First-principles data

crystal & space group & system & method & B_0 [GPa] & measured \\
\hline
Au2CoIn & P3m1 & - & SevenNet-l3i5 (machine-learned potential) & 126 & - \\
Ni4SiGe3 & Pmn21 & - & PET-OMat-S (machine-learned potential) & 140 & - \\
willemite-II silicon nitride & - & - & PET-OMat-S (machine-learned potential) & 251 & Si3N4 (β, P63/m): bulk modulus 236 GPa \\
Tl2LaLuS4 & C2/m & - & MACE-MPA-0 (machine-learned potential) & 33 & - \\
WN & P63/mmc & - & LDA & 432 & WN (P-6m2): bulk modulus 383 GPa \\
ScAl5N6 & R3 & - & SevenNet-l3i5+D3(BJ) (machine-learned potential) & 184 & - \\
YScIn2N4 & P-1 & - & SevenNet-l3i5 (machine-learned potential) & 164 & - \\
Hg2SSe & P3m1 & - & r²SCAN & 53 & - \\
Cd3Zn3S5Se & P3m1 & - & MACE-MPA-0 (machine-learned potential) & 54 & - \\
TiPtAl2 & Pmc21 & - & EAM (force field) & 126 & - \\
HfZrNi2Si4 & Pm & - & PET-OMat-S (machine-learned potential) & 141 & - \\
NbAl5 & P6322 & - & r²SCAN & 116 & - \\
CaF2-type platinum dialuminide & - & - & PET-MAD-S 1.6 (machine-learned potential) & 126 & - \\
PbSnO2 & P4mm & - & LDA & 43 & - \\
Al2AsSb & P3m1 & - & PBEsol+D3 & 63 & - \\
strontium hexaboride & Pm-3m & using the LaB6 cell parameters & MACE-MPA-0 (machine-learned potential) & 162 & - \\
Ta2Nb3MoC6 & P3m1 & - & PET-OMat-S (machine-learned potential) & 300 & - \\
TaW2Mo2 & Cm & - & PET-MAD-S 1.6 (machine-learned potential) & 203 & - \\
Cd3SeTe2 & I-4m2 & - & Stillinger-Weber (force field) & 46 & - \\
ZnHgSeTe & R3m & - & Stillinger-Weber (force field) & 56 & - \\
AlSb & F-43m & - & SevenNet-l3i5 (machine-learned potential) & 46 & bulk modulus 58 GPa (zincblende) \\
Y2CoAl8 & P4/mmm & - & PBE & 86 & - \\
Sc3YN & Pm-3m & - & PBE & 76 & - \\
Pb2TeS & R-3m & - & PBE & 45 & - \\
AgLiTa2O6 & R3 & - & PBE & 111 & - \\
Ti2ZrSi2 & I4/mmm & - & MACE-MPA-0 (machine-learned potential) & 134 & - \\
ZrTiGe4O12 & C2 & - & MACE-MPA-0 (machine-learned potential) & 79 & - \\
MgCdS2 & I-42d & - & SevenNet-l3i5+D3(BJ) (machine-learned potential) & 58 & - \\
CoZn5O6 & P3m1 & - & SevenNet-l3i5 (machine-learned potential) & 129 & - \\
Ni & Fm-3m & - & r²SCAN & 222 & bulk modulus 190 GPa (polycrystal, 300 K) \\
CoAuSn8 & C222 & - & SevenNet-0 (machine-learned potential) & 52 & - \\
FeCr3S8 & R-3 & - & MACE-MPA-0 (machine-learned potential) & 90 & - \\